| compound | symmetry | theory | remark | result | lab value |
|---|---|---|---|---|---|
| L12 CrPt3 | - | BLYP | - | formation energy per atom -0.26 eV/atom | - |
| ErFeO3 orthoferrite | - | BLYP | - | volume per atom 11.6 Å³/atom | volume 11.15 Å³/atom (diffraction) |
| V5Si3 | I4/mcm, no. 140 | optB88-vdW | - | formation energy per atom -0.50 eV/atom | formation enthalpy -400 kJ/mol (298 K) |
| CsVO3 | Pbcm, no. 57 | HSE06 | it relaxed far from the starting structure | cell length a 5.877 Å; lattice parameter b 13.247 Å; c 5.688 Å | a = 5.393, b = 12.249, c = 5.786 Å (diffraction, on the paper's own axes) |
| VAu2 | Cmcm, no. 63 | HSEsol | - | volume per atom 16.3 Å³/atom | volume 15.93 Å³/atom (diffraction) |
| gamma′-Ni3Al | Pm-3m | revPBE | - | isotropic shear modulus 84.5 GPa; tensile modulus (isotropic) 218 GPa; Poisson's ratio (polycrystalline average) 0.289; C11 234 GPa; C12 141 GPa; C13 141 GPa | shear modulus 77 GPa (γ', polycrystalline average), Young's modulus 200 GPa (L1_2, 298 K), Poisson's ratio 0.308 (γ', polycrystalline average), C11 223 GPa (L1_2, single crystal, 298 K), C12 148 GPa (L1_2, single crystal, 298 K) |
| K3Cr2P3S12 | P21/c, no. 14 | optB86b-vdW | it relaxed far from the starting structure | computed Eg (direct) 1.55 eV | - |
| CdI2-type GeI2 | P-3m1, no. 164 | B3LYP | it relaxed far from the starting structure | formation energy per atom -0.35 eV/atom | formation enthalpy -88.002 kJ/mol (298 K) |
| TiAu2 | I4/mmm, no. 139 | HSE06 | - | formation energy per atom -0.46 eV/atom | - |
| Y3Al5O12 garnet | - | r²SCAN+D3 | - | formation energy per atom -3.62 eV/atom | formation enthalpy -7177 kJ/mol (298 K, calorimetry) |
| monazite-type LaVO4 | - | RPBE | the highest polar mode's | zone-centre transverse optical phonon frequency 833 cm⁻¹ | - |
| AlB2-type TaB2 | P6/mmm, no. 191 | r²SCANh | - | formation energy per atom -0.70 eV/atom | formation enthalpy -209.2 kJ/mol (hexagonal, 298 K) |